First-principles data

Within r2SCAN, the (111) ReNbSi surface (space group Pnma, no. 62) is found to have a work function of 4.39 eV.
A dilute S solute in Ta2VC2 (space group R-3m) was studied in r2SCAN, where its heat of solution of S on C's site equals 0.69 eV, its heat of solution of S on C's site at saturation equals 2.80 eV and its change of volume by one atom of S on C's site equals 8.9 Å³.
Al₄Ta₂C₅ (space group R-3m, no. 166) was studied in r2SCAN, where its volume equals 11.2 Å³/atom.
rocksalt PbTe (space group Fm-3m, no. 225) (spin-paired calculation) was studied in HSEsol, where its theoretical least direct gap equals 1.02 eV and its density equals 8.34 g/cm³. Experimentally, PbTe (Fm-3m) has a density of 8.16 g/cm³ (given as specific gravity). Experimentally, PbTe (rocksalt, Fm-3m) has a smallest direct gap of 0.32 eV (300 K, direct).
Within r²SCAN+rVV10, Ti₅BaO₁₁ (space group P2₁/c, no. 14) is found to have a volume of 11.7 Å³/atom. In the lab, it shows a volume of 11.77 Å³/atom (diffraction).
Within r2SCAN, MgY₂Ge₂ (space group P4/mbm, no. 127) is found to have a bulk modulus of 78 GPa.
Within r²SCAN+rVV10, GaSiTe (space group R-3m, no. 166) is found to have a density of 4.69 g/cm³, an energy above competing phases of 25 meV/atom and a cohesive energy of 3.70 eV/atom.
Within r2SCAN, GaZr₃N (space group Cmcm, no. 63) is found to have a magnetic moment of 0.00 μB/atom.
Within r²SCAN+rVV10, Sn₄CoPr₂ (space group Amm2, no. 38) is found to have a bulk modulus of 68 GPa.
Within r2SCAN, ZrBaTeO₆ (space group P312, no. 149) is found to have a formation energy of -2.53 eV/atom.
Within r2SCAN, CdAg₂GeTe₃Se (space group Cm, no. 8) is found to have a shear modulus of 14 GPa and a Young's modulus of 38 GPa.
ZrLi₂TeO₆ (space group R3, no. 146) was studied in r2SCAN, where its depth of the self-trapped electron's level equals 2.02 eV, its electron self-trapping energy equals 0.63 eV and its depth of the level of an electron self-trapped on Zr equals 0.00 eV.
CuMg2GaSe4 (space group Pmn21) was studied in DD-RSH-CAM with spin-orbit coupling, where its theoretical excess of the least direct gap over the band gap by DD-RSH-CAM equals 0.00 eV.
Within r2SCAN, TaY₄N₅ (space group I4, no. 79) is found to have a shear modulus of 130 GPa and a Young's modulus of 309 GPa.
alpha-Mn₃O₄ was studied in r²SCAN+U, where its bulk modulus equals 142 GPa. When it is measured, the bulk modulus is 137 GPa (hausmannite, powder, isothermal, pressure derivative assumed 4, static compression).
The (332) surface of Ta4GaB (space group P4/mcc) was studied in r2SCAN, where its surface energy equals 3.04 J/m2.
Al₈PdSi₇O₂₈ (space group P1, no. 1) was studied in r2SCAN, where its volume equals 10.8 Å³/atom.
Within r2SCAN, the neutral point defect V(O) in RuInO₄ (space group P2₁/c, no. 14) is found to have a change of the net moment by a vacancy of 1.9 μB.
Zn₄Cu₇Ge (space group P-1, no. 2) was studied in r2SCAN, where its magnetic moment equals 0.00 μB/atom.
Co₃Ti₂Sc (space group P4/mmm, no. 123) was studied in r2SCAN, where its volume equals 14.1 Å³/atom.
Ti₃LiS₆ (space group P-3m1, no. 164) was studied in r²SCAN+rVV10, where its density equals 3.20 g/cm³, its energy above competing phases equals 18 meV/atom, its cohesive energy equals 5.06 eV/atom and its states at Fermi level equals 0.36 per eV per atom.
The neutral point defect V(O) in Sc₂MgO₄ (space group Fd-3m, no. 227) (in the oxygen-rich limit) was studied in r2SCAN, where its formation energy equals 7.14 eV.
The point defect Niᵢ in PtS₂ (space group P-3m1, no. 164) was studied in r²SCAN+rVV10, against HSE06's band edges (remark: relaxed again to a c axis 8% longer than its try's), where its defect's donor level, below the conduction-band bottom equals 0.58 eV and its defect's deepest level, from the nearer band edge equals 0.58 eV.
TiPmSbO₆ (space group P312, no. 149) was studied in HSE06, where its volume equals 13.0 Å³/atom.